DFT results

HSE06@PBE run on orthorhombic tin selenide SnSe (Cmcm, orthorhombic), using the PbSe cell parameters finished: computed E_gap = 0.72 eV; vs observed: unstrained SnSe (orthorhombic distorted rock salt): band gap = 0.9 eV (300 K, indirect)
GFN1-xTB (tight binding) run on TaNb3S8 (P2/m), -1% biaxial strain in the (001) plane finished: computed E_gap = 0.00 eV
PBE+D3 run on tetragonal LiH2N (P42/ncm, tetragonal) finished: computed E_gap = 3.56 eV
DFT (PBEsol) run on Sb2Se2Te, sheet, in-plane strain: +0.75%, biaxial finished: computed E_gap = 0.60 eV
DFT-LDA run on cubic Tl3PBr6 (Fm-3m, cubic), at a pressure of 1.5 GPa finished: computed E_gap = 0.00 eV
DFT (PBE) run on trigonal InGaNAs (P3m1, trigonal), +1% [0001] uniaxial strain finished: computed E_gap = 0.00 eV
DFT (PBE) run on Co2PdNiGe4 (Pm) finished: computed E_gap = 0.00 eV
r2SCAN meta-GGA run on ScNbInC (P63mc) finished: computed E_gap = 0.00 eV
DFT (PBEsol) run on distorted inverse spinel LiCuVO4, (010) biaxial strain, ε∥ = -4.5%, ε⊥ = 0 finished: computed E_gap = 0.00 eV; vs observed: LiCuVO4 (Imma): optical gap = 2.15 eV (single crystal, along b, ellipsometry on cooling)
DFT (PBEsol) run on triclinic platinum tin phosphide PtSn3P2 (P1, triclinic), biaxial ε∥ = -2.4%, (001) plane finished: computed E_gap = 0.00 eV
r2SCAN meta-GGA run on orthorhombic zirconium niobium titanium silicide ZrNbTi2Si4 (Pmmm, orthorhombic) finished: computed E_gap = 0.00 eV
GLLB-SC run on InGa2Al3N6 (Cm), +1% uniaxial strain along [001] finished: computed E_gap = 3.33 eV
GLLB-SC run on HfSnTe2Se2 (C2), +1.5% uniaxial strain along [100], other dimensions held finished: computed E_gap = 1.11 eV
PBE+D3(BJ) run on trigonal HfSnSSe3 (P3m1, trigonal), biaxial ε∥ = -1.5%, (0001) plane finished: computed E_gap = 0.31 eV
HSE06@PBE run on Al3AsSb2 (P3m1), +3% shear strain between [0001] and [1-100] finished: computed E_gap = 1.02 eV
DFT (PBE) run on monoclinic intermetallic RhRu2Al6 (C2/m, monoclinic), at a pressure of 15 GPa finished: computed E_gap = 0.00 eV